tetragonal Ga1 P1 W2 (P4mm, tetragonal)
functional: HSEsol
theoretical band gap: 0.00 eV

B2 YIr (Pm-3m)
functional: PBEsol
volume: 19.4 Å³/atom
lab value: volume 19.65 Å³/atom (diffraction)

rhombohedral Pb3 S2 Se2 Zn1 (R3m, rhombohedral)
functional: r2SCAN
remark: without LO-TO splitting
highest optical phonon frequency at Γ: 242 cm-1

orthorhombic Lu2 Ni1 Si2 Zn1 (Pmm2, orthorhombic)
functional: PET-OMat-S (machine-learned potential)
bulk modulus K: 88 GPa

Cu2Te2S (C2/m)
functional: r2SCAN
lattice constant a: 16.73 Å
unit-cell edge length b: 3.953 Å
lattice parameter c: 6.857 Å
density ρ: 6.076 g/cm3
mean distance to the closest neighbouring atom: 2.394 Å
conventional-cell β: 92.86 deg

tetragonal Co1 Ni5 (P4/mmm, tetragonal), -0.8% uniaxial strain along [110]
functional: HSE03
net magnetization: 1.05 μB/atom

tetragonal Se2 Ti1 (P42/mnm, tetragonal)
functional: LDA+U
DOS near E_F (about ±0.2 eV): 0.134 states/eV per atom

tetragonal Ag1 Ga2 Nb1 (P4/mmm, tetragonal)
functional: r2SCAN
c-axis resistivity–mean free path product: 15.66 10⁻¹⁶ Ω m²